| Compound | Symmetry | Case | Functional | Remark | Result | measured |
|---|---|---|---|---|---|---|
| Sr2RuCdO6 | C2/m | - | PBEsol | - | atomic volume 13 Å³/atom | - |
| LuCuO2 | P63/mmc | - | TM | doubtful | hole effective mass (harmonic mean over directions) 4.932 m_e | - |
| Bi2AsN | P4/mmm | - | HISS | - | atomic volume 22 Å³/atom | - |
| AlGeTe3 | C2/m | - | rVV10 | - | electron band mass 0.08 m_e | - |
| MgLu3O | R-3m | fixed MgGd3O cell | r²SCAN | - | electronic density of states near the Fermi level (within about 0.4 eV) 0.683 states/eV per atom; maximum phonon frequency at Γ (simulation cell) 263.3 1/cm | - |
| Sc5Nb2O12 | C2/m | - | MACE-MPA-0 (machine-learned potential) | - | isotropic shear modulus μ (Hill approximation) 55.58 GPa; VRH-averaged elastic modulus E 147.6 GPa; Poisson's ratio (Hill) 0.328; longitudinal sound velocity v_l (polycrystalline) 7.025 km s⁻¹; polycrystalline transverse sound velocity 3.556 km s⁻¹; elastic-constant Debye temperature T_D 518.6 K | - |
| Hf2RuZn | Fm-3m | - | SevenNet-l3i5 (machine-learned potential) | - | formation energy -0.4 eV per atom | - |
| Hg3GeS4 | P1 | - | HSE06+D3(BJ) | - | formation energy -0.4 eV per atom | - |
| Heusler FeCo2Ga | - | +2.4% (001) biaxial strain | PBEsol | - | atomic volume 11 Å³/atom | unstrained FeCo2Ga (Fm-3m): volume = 11.80 Å³/atom (diffraction) |
| BaSnBiTaO6 | Cm | - | SevenNet-0 (machine-learned potential) | - | atomic volume 16 Å³/atom | - |
| BaPb2O3 | C2/c | - | PBEsol | - | atomic volume 21 Å³/atom | - |
| HfGe2N4 | I-42d | - | r2SCAN+D3(BJ) | - | average high-frequency dielectric constant 6.541; isotropically averaged refractive index n(λ → ∞) 2.558; refractive index difference n_e − n_o -0.071 | - |
| ordered Ba0.25Ca0.75Se | Cmmm | - | RPA@r2SCAN | - | formation energy -2.3 eV per atom | - |
| InCuOS | R-3m | - | PBEsol | - | elastic constant C44 31.69 GPa; Poisson's ratio (Hill) 0.433; longitudinal sound velocity v_l (polycrystalline) 4.544 km s⁻¹; polycrystalline transverse sound velocity 1.565 km s⁻¹; elastic-constant Debye temperature T_D 217.5 K | - |
| Ta2B | R3m | - | MS-B86bl | doubtful: it includes the strain energy of another functional's geometry | formation energy -0.3 eV per atom | - |
| Ge2BO3Br | P321 | - | PBEsol | - | isotropically averaged refractive index n(λ → ∞) 2.281; refractive index difference n_e − n_o 0.035 | - |